Simulation summary

BaPb2S3 (P-3m1) / PBE0@PBE / theoretical direct band gap: 2.343 eV
Ag₃Al₂Co₃ (Fmmm) / MACE-MPA-0 (machine-learned potential) / minimum optical phonon frequency ω_min at the Γ point (imaginary modes negative): -76.84 1/cm
C₇Si₆Sn (R3m), (0001) in-plane biaxial strain of -2% / DFT-r2SCAN / CBM effective mass: 0.40 mₑ
ordered W₀.₂₅Mo₀.₇₅Se₂ (Pmm2), +1.5% equibiaxial strain in (010), other strain components zero / HSE06@PBE / theoretical bandgap: 1.3 eV
C₂HfN₃Zr₄ (Cm) / AM05 / DOS within ~0.2 eV of E_F: 0.251 states/eV per atom
BiFe₂O₆Ti (R3) / DFT-PBE / average volume per atom: 12 Å3/atom
Mo₃Ti (R3̄m) / MACE-MPA-0 (machine-learned potential) (remark: without LO-TO splitting) / highest Γ-point phonon frequency: 260 1/cm
Ca₂ClP (P3m1) / PET-MAD-S 1.6 (machine-learned potential) / bulk modulus B: 39 GPa
4H-SZn, (0001) in-plane biaxial strain of -1.5% / PBE+D3(BJ) / average volume per atom: 19 Å3/atom; vs experiment: unstrained SZn (4-layer polytype, P63mc): volume = 19.81 Å³/atom (diffraction)
AlBN2 (P-3m1) / r²SCAN+rVV10 / theoretical direct band gap: 2.695 eV
AlB₃N₄ (Imm2), pressure: 3 GPa / PBE+D3(BJ) (remark: doubtful) / CBM effective mass: 0.80 mₑ
NbO₆SnSr₂ (P4/mmm) / DFT-PBE / formation enthalpy: -2.4 eV/atom
MoSeTe (P6₃mc), pressure: 4 GPa / MS2 / hole effective mass m_h* harmonically averaged over directions: 0.985 mₑ
gamma-N₄Si₃, (001) in-plane biaxial strain of +2.4% / DFT-PBEsol / avg. in-plane stress (+ = tension): 12.77 GPa
Al₄C₂Sn (R3m) / vdW-DF-cx / average volume per atom: 16 Å3/atom
Br₃HK₄ (P4/mmm) / PBE+D3 / theoretical direct band gap: 3.638 eV